Computed values

Q: What does r2SCAN give for ordered Ta0.5Nb0.5O2 (C2/m)?
A: The distance to the convex hull is 58 meV/atom, the cohesive energy (E_coh) is 7.11 eV atom⁻¹, the volumetric mass density is 6.90 g/cm3 and the formation energy with SOC is -2.820 eV atom⁻¹.

Q: What does HSE06 give for the LaAgZnAs2 (10-12) surface (P3m1) (As-terminated, with Zn beneath, from the bulk band edges)?
A: The ionization energy is 4.33 eV.

Task: estimate the HSE06 result for the CaLaCuSe2S (001) surface (Cmcm) (terminated by half a layer of CaCuS, with Se beneath, from the bulk band edges).
Answer: ionization energy 5.78 eV

Task: estimate the r²SCAN+rVV10 result for the YbMg2Bi2 (0001) surface (P-3m1) (Mg-terminated, with Bi beneath).
Answer: outward relaxation of surface Mg atoms relative to the slab center -0.23 Å

Task: estimate the HSE06 result for the (20-1) surface of VF4 (P21/c) (ending in F over F, F, V and F, from the bulk band edges).
Answer: EA 6.41 eV

Q: What does r2SCAN give for triclinic CaGe2O5?
A: The volume per atom is 11.4 Å³ per atom.
As measured, CaGe2O5 (P-1) has a volume of 11.35 Å³/atom (diffraction).

Task: estimate the HSE06 result for the Be–F complex (Be_Si–F_i) in 4H-SiC (remark: Be_Si–F_i can rearrange into a lower defect).
Answer: complex binding energy (> 0 is attractive) for (Be_Si–F_i)^0 from Be_Si^-1 + F_i^+1 2.73 eV, complex binding energy (> 0 is attractive) for (Be_Si–F_i)^-1 from Be_Si^-2 + F_i^+1 2.86 eV and complex binding energy (> 0 is attractive) for (Be_Si–F_i)^-3 from Be_Si^-2 + F_i^-1 -0.90 eV

Q: What does r2SCAN give for the CrAl2 (210) surface (Pnma) (CrAl2-terminated, with CrAl2 beneath)?
A: The outward relaxation of surface Cr atoms relative to the slab center is 0.00 Å and the outward relaxation of surface Al atoms relative to the slab center is 0.06 Å.